{"formula": "aluminum indium nitride Al₂InN₃", "sg": "I4/mmm, no. 139", "case": "at the lattice parameters of Sc₂InN₃", "xc": "PBE", "theoretical smallest direct gap [eV]": 1.236}
{"formula": "MgHfO3", "sg": "C2/m", "xc": "MACE-MPA-0 (machine-learned potential)", "bulk modulus [GPa]": 127}
{"formula": "calcium zinc oxide CaZn₅O₆", "sg": "R3, no. 146", "xc": "rigid-ion Morse (force field)", "elastic constant C44 [GPa]": 41.35, "Poisson's ratio (Hill average)": 0.380, "longitudinal speed of sound in a polycrystal [km/s]": 5.805, "transverse speed of sound in a polycrystal [km/s]": 2.551, "elastic Debye temperature [K]": 370.4}
{"formula": "ordered In₀.₇₅Ga₀.₂₅Se₀.₅S₀.₅", "sg": "P3m1, no. 156", "xc": "revPBE+D3(BJ)", "electron effective mass [m_e]": 0.14}
{"formula": "molybdenum nitride Mo₂N", "sg": "R3̄m, no. 166", "case": "-1.5% biaxial strain parallel to (0001)", "xc": "PBE", "volume [Å³/atom]": 11.9, "experimental value": "unstrained Mo2N (I41/amd): volume 11.76 Å³/atom (diffraction)"}
{"formula": "sillimanite (Al₂SiO₅)", "case": "-1% strain applied along the [001] axis", "xc": "rigid-ion Morse (force field)", "volume [Å³/atom]": 10.0, "experimental value": "unstrained Al2SiO5 (Pnma): volume 10.35 Å³/atom (diffraction)"}
{"formula": "Cr5Te8", "sg": "P-3m1", "xc": "PBE", "magnetic moment [μB/atom]": 1.10, "experimental value": "CrTe1.6 (alloy, C2/m): saturation moment per atom 0.9231 μB (saturation magnetization)"}
{"formula": "silver bismuth gallium oxide Ag₂BiGaO₄", "sg": "P3̄m1, no. 164", "xc": "PBEsol", "formation energy [eV/atom]": -0.90}
{"formula": "ZrSnSe4", "case": "sheet, -0.8% biaxial strain in its plane", "xc": "PBEsol", "mean distance to the nearest neighbour [Å]": 2.679, "height between the outermost atoms [Å]": 3.225, "shortest distance from Se to its first shell of neighbours [Å]": 2.670, "longest distance from Se to its first shell of neighbours [Å]": 2.771}
{"formula": "ordered Cd₀.₂₅Zn₀.₇₅S", "sg": "P3m1, no. 156", "xc": "PET-OMAD-S (machine-learned potential)", "formation energy [eV/atom]": -0.76}
{"formula": "Bi2SbTe3", "sg": "P3m1", "case": "+2% biaxial strain in the (0001) plane, other dimensions held", "xc": "PBE+D3(BJ)", "mean distance to the nearest neighbour [Å]": 3.101, "shortest distance from Bi to its first shell of neighbours [Å]": 3.079, "longest distance from Bi to its first shell of neighbours [Å]": 3.542}
{"formula": "NaNO2", "sg": "Imm2", "xc": "CHGNet 0.3.0 (machine-learned potential)", "remark": "doubtful: it relaxed to a cell whose proportions differ from the given one's by over 8%", "lowest optical phonon at the zone centre (negative if imaginary) [cm⁻¹]": 49.20}